- In$_6$PAs$_5$ (C222): PET-MAD-S 1.6 (machine-learned potential) elastic Debye temperature 233.8 K
- Mg3RhGa2 (Immm), -2% uniaxial strain along [100]: HSE06 (remark: doubtful: it relaxed to a cell whose proportions differ from the given one's by over 8%) density of states within about 0.2 eV of the Fermi level 0.336 states/eV per atom, energy relative to the unstrained cell 2.137 meV/atom, uniaxial stress, positive in tension -2.114 GPa
- Li$_2$ScTlS$_2$Se$_2$ (P1): GW (G0W0 from r2SCAN) calculated smallest direct gap 3.319 eV
- LaCuSeTe (R$\bar{3}$m): r2SCAN lowest optical phonon at the zone centre (negative if imaginary) 27.83 cm⁻¹
- rocksalt ZrN, applied [001]–[110] shear of +6.75%: MACE-MPA-0 (machine-learned potential) energy relative to the unstrained cell 18.21 meV/atom, shear stress 7.170 GPa
- BaCO3 (R3m), +1% biaxial strain in the (0001) plane, other dimensions held: r2SCAN+rVV10 (remark: doubtful: it relaxed to a cell whose proportions differ from the given one's by over 8%) energy relative to the unstrained cell 1.086 meV/atom, mean in-plane stress, positive in tension 1.776 GPa
- VRh (P2/m): r2SCAN formation energy -0.43 eV per atom
- YMoN$_3$ (Ama2): PET-OMat-S (machine-learned potential) formation energy -0.99 eV per atom
- Y$_3$CuZn$_2$Al$_3$ (P$\bar{6}$2m): HSE06 density of states within about 0.2 eV of the Fermi level 0.389 states/eV per atom
- WIrTiAl (F-43m): HISS volume 14.8 Å³ per atom
- LaCoAl6 (P4/mmm): LAK volume 18.8 Å³ per atom
- BaAs$_2$ (P2$_1$/m): HSE06 density of states within about 0.2 eV of the Fermi level 0.103 states/eV per atom
- SnSi$_4$Ge$_2$C (Cm), -4.5% isotropic strain within the (001) plane: optPBE-vdW mean in-plane stress, positive in tension -6.750 GPa
- MoCu$_2$Au$_2$ (P$\bar{3}$m1), at the lattice parameters of MoPd$_2$Au$_2$: PBEsol (remark: without LO-TO splitting) highest zone-center phonon frequency 216 cm⁻¹
- CaLa$_2$Cd$_3$ (P4/mmm): PBEsol formation energy -0.33 eV per atom
- Pb4SeTe3 (Cmmm): PBEsol formation energy -0.41 eV per atom
- LuIn$_4$GaN$_6$ (C2/m): HSE06 density 8.947 g/cm³, mean distance to the nearest neighbour 2.254 Å, lattice constant a 16.86 Å, lattice constant b 3.255 Å, lattice constant c 5.645 Å, β of the conventional cell 109.3 °
- Al$_5$P$_2$As$_2$Sb (R3m), at p = 6 GPa: r2SCAN lowest optical phonon at the zone centre (negative if imaginary) 44.88 cm⁻¹
- YAlF6 (Fm-3m), -3% biaxial strain in the (001) plane: HISS calculated band gap 10.82 eV
- Hf$_2$TaMo$_3$ (P4mm): PBEsol resistivity at 300 K 21.7 μΩ cm
- SiC (Pnnm), at p = 9 GPa: PBEsol lowest optical phonon at the zone centre (negative if imaginary) 178.8 cm⁻¹
- Mg$_2$SeS (P3m1), periodic 1/1 multilayer: PBEsol volume 24.3 Å³ per atom
- In$_4$NP$_3$ (Amm2): PBEsol (remark: without LO-TO splitting) highest zone-center phonon frequency 445 cm⁻¹
- Li$_3$TaO$_4$ (C2/m), -1% isotropic strain within the (001) plane: DD-PBE0 calculated smallest direct gap 4.738 eV [lab value: unstrained Li3TaO4 (alloy, Fm-3m): smallest direct gap = 4.95 eV (diffuse reflectance)]